Simulation summary

| formula | space group | system | method | remark | result | experiment |
|---|---|---|---|---|---|---|
| orthorhombic silicon(IV) selenide | - | structure from r2SCAN with the rVV10 vdW correction | CAM-B3LYP | - | computed E<sub>gap</sub> 5.4 eV | SiSe2 (phase not stated): band gap = 2.4 eV |
| holmium manganite | No. 185 | - | revPBE | 4f moments left out | net magnetic moment μ 0.3 μB per atom | - |
| orthorhombic zinc monoantimonide | No. 61 | - | BEEF-vdW | - | atomic volume 26 Å3/atom | volume = 24.41 Å³/atom (diffraction) |
| cubic BaZrO3 | Pm-3m | - | rev-vdW-DF2 | - | isotropic shear modulus 97.3 GPa; aggregate Young's modulus 242 GPa; Poisson coefficient ν in the isotropic approximation 0.244; elastic constant C<sub>11</sub> 312 GPa; elastic constant C<sub>12</sub> 80.2 GPa; elastic constant C<sub>13</sub> 80.2 GPa | shear modulus = 97.2 GPa (polycrystal, 96% dense, 298 K), Young's modulus = 240.5 GPa (polycrystal, 96% dense, 298 K), Poisson's ratio = 0.237 (polycrystal, 96% dense, 298 K) |
| antimony sulfide bromide | No. 62 | - | HSEsol | - | computed min. direct gap 2.46 eV | optical gap = 2.2 eV (approximate, light absorption) |
| stibnite-type bismuth sulphide | - | - | vdW-DF-cx | - | elastic constant C<sub>33</sub> 72.3 GPa; elastic constant C<sub>44</sub> 34.9 GPa; elastic constant C<sub>66</sub> 13.1 GPa | - |
| manganese(II) metasilicate | No. 14 | - | revPBE+D3 | D3 may have made this false | computed E<sub>gap</sub> 2.0 eV | - |
| Re2C | P63/mmc | - | MS2 | - | bulk modulus B<sub>0</sub> 435 GPa | bulk modulus = 405 GPa (powder XRD under compression) |
| NZP-type RbTi<sub>2</sub>(PO<sub>4</sub>)<sub>3</sub> | - | - | B3LYP | - | bulk modulus B<sub>0</sub> 128 GPa | bulk modulus = 104 GPa (R-3c, single crystal, high-pressure single-crystal XRD) |
| monoclinic CaSi<sub>2</sub>O<sub>5</sub> | - | - | PBE0, Reuss's bound, as under hydrostatic pressure | - | bulk modulus B<sub>0</sub> 173 GPa | bulk modulus = 178.2 GPa (titanite structure, A2/a, isothermal, high-pressure phase, K' fixed at 4, high-pressure X-ray diffraction) |
| strontium iron arsenide | No. 139 | - | HSEsol | - | spin moment per Fe atom 3.17 Bohr magnetons | ordered moment = 0.94 μB (for Fe) |
| orthorhombic Ba2SiO4 | Pnma | - | optB88-vdW | - | atomic volume 16 Å3/atom | volume = 15.84 Å³/atom (diffraction) |
| rock salt cerium(III) nitride | - | - | r2SCAN meta-GGA | - | binding energy per atom relative to free atoms 6.09 eV per atom | cohesive energy = 293 kcal/mol (six-coordinate structure) |
| Ba4Ge3S9Cl2 | P63 | on the r2SCAN+rVV10 structure | HSE06 hybrid DFT | - | computed E<sub>gap</sub> 3.8 eV | band gap = 2.91 eV (hexagonal) |
| NbF5 | C2/m | - | vdW-DF3-opt2 | - | atomic volume 14 Å3/atom | volume = 14.72 Å³/atom (diffraction) |
| Sr<sub>2</sub>CdGe<sub>2</sub>OS<sub>6</sub> | No. 113 | - | r2SCAN meta-GGA | - | cell parameter a 9.671 Å; c lattice constant 6.243 Å | a = 9.608 Å (tetragonal) |
| gallium(III) antimonide | - | - | vdW-DF2 | - | isotropic shear modulus 22.8 GPa; aggregate Young's modulus 55.3 GPa; Poisson coefficient ν in the isotropic approximation 0.216; elastic constant C<sub>11</sub> 54.1 GPa; elastic constant C<sub>12</sub> 21.7 GPa; elastic constant C<sub>13</sub> 21.7 GPa | shear modulus = 34.2 GPa (isotropic average of measured elastic constants), Young's modulus = 88 GPa (zincblende, isotropic polycrystal average), Poisson's ratio = 0.3 (sphalerite), C11 = 88.34 GPa (cubic), C12 = 40.33 GPa (298 K, ultrasonic wave velocities) |
| Li2ZnSnSe4 | Pc | - | vdW-DF-cx | - | cell parameter a 6.727 Å; lattice parameter b 7.054 Å; c lattice constant 10.720 Å; beta 128.84 ° | a = 6.685, b = 7.03 Å (single crystal, 296 K, single-crystal X-ray diffraction, on the paper's own axes) |
| Ba<sub>2</sub>B<sub>10</sub>O<sub>17</sub> | No. 2 | - | revTPSS | it relaxed far from the starting structure | atomic volume 11 Å3/atom | volume = 10.64 Å³/atom (296 K, diffraction) |
| CsCl-type CsI | Pm-3m | on the r2SCAN+rVV10 structure | HSE06 hybrid DFT | on the structure from r²SCAN+rVV10 | electronic contribution to the dielectric constant 3.19 | electronic permittivity = 3.09 (CsCl type) |
| scheelite lutetium lithium fluoride | - | - | r2SCAN meta-GGA | - | elastic constant C<sub>33</sub> 186 GPa; elastic constant C<sub>44</sub> 43.9 GPa; elastic constant C<sub>66</sub> 24.7 GPa | - |
| wurtzite MgTe | P63mc | - | SCAN | - | formation energy per atom -1.0 eV per atom | formation enthalpy = -208 kJ/mol (powder, tabulated experimental enthalpy) |
| rhodochrosite (MnCO3) | R-3c | - | r²SCAN+D3 | D3 may have made this false | bulk modulus B<sub>0</sub> 114 GPa | bulk modulus = 108 GPa (compression equation of state) |
| cubic perovskite rubidium calcium trifluoride | - | - | r2SCAN meta-GGA | - | binding energy per atom relative to free atoms 4.80 eV per atom | - |
| zero-dimensional perovskite tetracesium lead hexabromide | - | - | SCAN | - | formation energy per atom -1.8 eV per atom | - |
| chromium boride Cr<sub>3</sub>B<sub>4</sub> | No. 71 | - | PET-OMat (a learned potential that was trained on PBE), at its own relaxed structure and not DFT's | - | atomic volume 8 Å3/atom | volume = 8.20 Å³/atom (diffraction) |
| sodium indium selenide NaInSe<sub>2</sub> | No. 166 | - | HSE06 hybrid DFT | - | cell parameter a 3.995 Å; c lattice constant 20.949 Å | a = 3.972, c = 20.89 Å (powder, X-ray diffraction) |
| Ag<sub>2</sub>In<sub>2</sub>GeSe<sub>6</sub> | No. 9 | structure from r2SCAN with the rVV10 vdW correction | DD-RSH-CAM with spin-orbit coupling | - | computed min. direct gap 1.70 eV | optical gap = 1.55 eV (single crystal, 300 K) |
| tetragonal cerium ruthenium silicide CeRu2Si2 | I4/mmm, No. 139 | - | HSEsol | - | isotropic shear modulus 91.9 GPa; aggregate Young's modulus 226 GPa; Poisson coefficient ν in the isotropic approximation 0.232; elastic constant C<sub>11</sub> 293 GPa; elastic constant C<sub>12</sub> 126 GPa; elastic constant C<sub>13</sub> 70.5 GPa | C11 = 214.5 GPa (tetragonal ThCr2Si2-type, 300 K, elastic constants reported in earlier work), C12 = 67 GPa (tetragonal ThCr2Si2-type, 300 K, elastic constants reported in earlier work), C13 = 80.6 GPa (tetragonal ThCr2Si2-type, 300 K, elastic constants reported in earlier work) |
| spinel CuRh2S4 | Fd-3m | - | HSEsol | - | net magnetic moment μ 0.1 μB per atom | - |
| lutetium iron oxide LuFe<sub>2</sub>O<sub>4</sub> | No. 166 | - | DFT (PBE) | - | longitudinal sound speed c<sub>l</sub> 5.74 km s⁻¹; transverse sound velocity v<sub>t</sub> 2.84 km s⁻¹; Debye characteristic temperature 411 K | - |
| lead bismuth selenide Pb<sub>7</sub>Bi<sub>4</sub>Se<sub>13</sub> | No. 12 | - | revPBE+D3 | D3 may have made this false | formation energy per atom -0.5 eV per atom | - |